{"formula": "ordered Co2Si0.75Ge0.25", "sg": "Pm, no. 6", "case": "spins ferromagnetic", "xc": "PBE", "average volume per atom [A^3/atom]": 10.9}
{"formula": "As2Te2S", "sg": "R3m, no. 160", "xc": "HSE06@PBE", "calculated smallest valence-to-conduction band gap at the same k-point [eV]": 0.504}
{"formula": "1T-HfSe2", "sg": "P-3m1", "case": "+1% biaxial strain in the (0001) plane, other dimensions held", "xc": "HSE06", "calculated smallest valence-to-conduction band gap at the same k-point [eV]": 2.088, "experiment": "unstrained HfSe2 (1T, P-3m1): smallest direct gap 2.02 eV (reflectivity)"}
{"formula": "Ga5PAs2Sb2", "sg": "Cm, no. 8", "xc": "PBE", "average volume per atom [A^3/atom]": 25.5}
{"formula": "ZrHfAl4C5", "sg": "R3m, no. 160", "case": "-1% biaxial strain in the (0001) plane", "xc": "PBEsol", "D(E) averaged from about 0.4 eV below to about 0.4 eV above E_F [states/eV per atom]": 0.168, "total energy per atom referenced to zero strain [meV/atom]": 3.640, "average in-plane normal stress (+ tensile, − compressive) [GPa]": -4.996}
{"formula": "ordered InP0.5As0.5", "sg": "Pmm2, no. 25", "xc": "GFN1-xTB (tight binding)", "energy relative to the I-42d ordering [meV/atom]": 0.582}
{"formula": "In3Zn5", "sg": "P3m1, no. 156", "xc": "PBEsol", "D(E) averaged from about 0.2 eV below to about 0.2 eV above E_F [states/eV per atom]": 0.375}
{"formula": "Co3MnLi4O8", "sg": "R-3m, no. 166", "case": "-3% biaxial strain in the (0001) plane, other dimensions held", "xc": "PBE", "remark": "doubtful: the average over energy may be far from the value at the Fermi level itself, and can even change the other way", "spin polarization around the Fermi energy [%]": -75.59}
{"formula": "Zr2SiGeO8", "sg": "Pmmm, no. 47", "case": "-1.5% biaxial strain in the (010) plane", "xc": "PET-MAD-S 1.6+D3(BJ) (machine-learned potential)", "average volume per atom [A^3/atom]": 10.5}
{"formula": "WMoSe4", "case": "sheet, -2% biaxial strain in its plane", "xc": "PBE", "remark": "without LO-TO splitting", "highest optical phonon frequency at Γ [cm⁻¹]": 338}
{"formula": "spinel TiCo2O4", "sg": "Fd-3m, no. 227", "xc": "PBEsol", "crystal density [g/cm3]": 5.324, "⟨d_NN⟩ [Å]": 1.900, "a-axis length [Å]": 8.307, "average distance from the Co site to its 6 nearest neighbors [Å]": 2.054, "experiment": "density 5.1 g/cm³ (cubic, 298 K), a = 8.42 Å (spinel)"}
{"formula": "Ga2ScYN4", "sg": "I-4, no. 82", "xc": "SCAN", "harmonic mean of the directional hole effective masses [m0]": 1.932}
{"formula": "In2NSb", "sg": "P-4m2, no. 115", "xc": "PBE", "remark": "doubtful", "D(E) averaged from about 0.2 eV below to about 0.2 eV above E_F [states/eV per atom]": 0.425, "mean Fermi velocity ⟨v_F⟩ [10⁵ m/s]": 5.403}
{"formula": "MgCaGe2Si2", "sg": "R3m, no. 160", "case": "-1.5% uniaxial strain along [1-100]", "xc": "PBEsol", "a-axis length [Å]": 3.802, "cell parameter along the c axis [Å]": 29.65, "crystal density [g/cm3]": 3.532, "⟨d_NN⟩ [Å]": 2.590, "distance from germanium to the closest atom in its first coordination shell [Å]": 2.459, "distance from Ge to its farthest first-shell neighbor [Å]": 2.473}
{"formula": "TiNb5N6", "sg": "P-3m1, no. 164", "xc": "SevenNet-l3i5 (machine-learned potential)", "average volume per atom [A^3/atom]": 10.8}
{"formula": "AgYOS", "sg": "Pmm2", "xc": "PBEsol", "formation energy from the elements [eV atom⁻¹]": -1.69}
{"formula": "Na2SeO4", "sg": "Fddd, no. 70", "case": "+1.6% uniaxial strain along [001]", "xc": "PET-OMat-S (machine-learned potential)", "average volume per atom [A^3/atom]": 14.7, "experiment": "unstrained Na2SeO4 (Fddd): volume 13.94 Å³/atom (diffraction)"}
{"formula": "BeNi", "sg": "Pm-3m, no. 221", "xc": "PBE", "C44 [GPa]": 136.9, "Drude ħω_p (rms average over x, y and z) [eV]": 6.460, "(ρλ)_avg over directions [10⁻¹⁶ Ω m²]": 6.753, "Poisson's ratio ν_H in the Hill approximation": 0.284, "longitudinal sound speed in the polycrystalline material [km s⁻¹]": 6.947, "polycrystalline transverse sound velocity [km s⁻¹]": 3.815}
{"formula": "CsI", "sg": "Fm-3m, no. 225", "xc": "r²SCAN", "remark": "doubtful", "longitudinal sound speed in the polycrystalline material [km s⁻¹]": 2.050, "polycrystalline transverse sound velocity [km s⁻¹]": 1.093, "Debye temperature derived from elastic moduli [K]": 93.30, "experiment": "CsI (CsCl structure, Pm-3m): longitudinal speed of sound 2.212 km/s (polycrystal, derived from elastic constants and density, VRH average); CsI (CsCl type, Pm-3m): transverse speed of sound 1.276 km/s (286 K, Hill average from single-crystal constants, ultrasonic pulse); CsI (Pm-3m): Debye temperature 115 K (from elastic constants)"}
{"formula": "V2NbTaO10", "sg": "Pm, no. 6", "case": "-0.5% biaxial strain in the (100) plane", "xc": "PBE", "distance from V to its farthest first-shell neighbor [Å]": 1.991, "strain along the (100) plane normal [%]": 0.122}
{"formula": "Ni2YSi2", "sg": "I4/mmm, no. 139", "xc": "MS2", "D(E) averaged from about 0.2 eV below to about 0.2 eV above E_F [states/eV per atom]": 0.608}
{"formula": "Fe2BaP2O8", "sg": "P-1, no. 2", "xc": "PBE+U", "maximum spin magnetic moment on a single atom [μB]": 3.740, "experiment": "Fe2BaP2O8 (R-3): ordered moment 5 μB (for Fe, powder neutron diffraction)"}
{"formula": "AlIn2Sb3", "sg": "Imm2, no. 44", "xc": "r²SCAN", "average volume per atom [A^3/atom]": 33.2}
{"formula": "NbLaBa2O6", "sg": "C2/m, no. 12", "case": "+2% biaxial strain in the (100) plane, other dimensions held", "xc": "PBE", "electron effective mass m* [m0]": 0.87}
{"formula": "ordered Mg0.75Cd0.25O", "sg": "Pm-3m, no. 221", "xc": "HSE06", "calculated bandgap [eV]": 2.70}
{"formula": "CuKH3", "sg": "I4/mcm, no. 140", "case": "-1.2% uniaxial strain along [110]", "xc": "PET-OMat-S+D3(BJ) (machine-learned potential)", "total energy per atom referenced to zero strain [meV/atom]": 0.086, "uniaxial stress σ (positive in tension) [GPa]": -0.226}
{"formula": "cinnabar-type HgTe", "case": "on the lattice of CdTe", "xc": "GW (G0W0@PBE)", "calculated smallest valence-to-conduction band gap at the same k-point [eV]": 0.872, "experiment": "unstrained HgTe (zincblende, F-43m): band gap 0.0 eV (298 K, zero-gap, direct)"}
{"formula": "ordered Al0.5Ga0.5N", "sg": "R3m, no. 160", "xc": "PET-OMat-S (machine-learned potential)", "remark": "without LO-TO splitting", "highest optical phonon frequency at Γ [cm⁻¹]": 693}
{"formula": "Mg2CdZnO4", "sg": "P3m1", "case": "P3m1 order with 10% unlike pairs", "xc": "MACE-MPA-0 (machine-learned potential)", "average volume per atom [A^3/atom]": 13.3}
{"formula": "Nb", "sg": "Fm-3m", "xc": "PBEsol", "remark": "doubtful: the cell is unstable against strain in DFT", "C11 [GPa]": -26.78, "C12 [GPa]": 277.3, "C44 [GPa]": -63.06}
{"formula": "As5SbSe2Te7", "sg": "P3m1, no. 156", "xc": "LDA", "average volume per atom [A^3/atom]": 26.7}
{"formula": "ordered W0.25Mo0.75N", "sg": "Fdd2, no. 43", "xc": "r²SCAN", "average volume per atom [A^3/atom]": 10.0}